Computed values

When a sheet of GeBi2S2Te2 is calculated with rSCAN, the calculated lowest direct bandgap is 0.348 eV.
We ran DFT (PBE) on SnSe [F4̄3m, No. 216] (remark: doubtful: the gap is so narrow that the bands may be crossed or inverted) and found that its calculated lowest direct bandgap is 0.668 eV. As measured, SnSe (orthorhombic layered Pmcn, Pnma) has a smallest direct gap of 1.05 eV (300 K, polarised white-light reflection/transmission).
When In₂Al₃P₃As₂ [R3m, No. 160] is calculated with HSE06+D3(BJ), the calculated lowest direct bandgap is 2.345 eV.
We ran DFT (PBE) on half-Heusler ScNiSb and found that its calculated lowest direct bandgap is 1.279 eV.
When AlCl3 [C2/m] (+2% biaxial strain in the (001) plane, other dimensions held) is calculated with revPBE+D3(BJ), the calculated lowest direct bandgap is 5.205 eV.
When Zn₂HfSnN₄ [Pc, No. 7] (+1.5% uniaxial strain along [010]) is calculated with HSEsol, the calculated lowest direct bandgap is 2.368 eV.
When ZrSiO4 [F-43m] is calculated with SCAN, the calculated lowest direct bandgap is 5.368 eV.
When InGa₃Se₃S [P3m1, No. 156] (+1% biaxial strain in the (0001) plane) is calculated with r2SCAN+rVV10, the calculated lowest direct bandgap is 1.059 eV.
When MgZnSSe [P3m1, No. 156] (+3% biaxial strain in the (0001) plane) is calculated with GW (G0W0@PBE), the calculated lowest direct bandgap is 2.656 eV.
When Rb₂CsScF₆ [I4/m, No. 87] (+2.4% biaxial strain in the (110) plane) is calculated with LAK, the calculated lowest direct bandgap is 6.589 eV.
When Si is calculated with PBE0, the calculated lowest direct bandgap is 3.944 eV. When Si (Fd-3m) is measured, the smallest direct gap is 3.4 eV (300 K).
When PbMgSeTe [P3m1, No. 156] (at 3 GPa) is calculated with WC, the calculated lowest direct bandgap is 1.001 eV.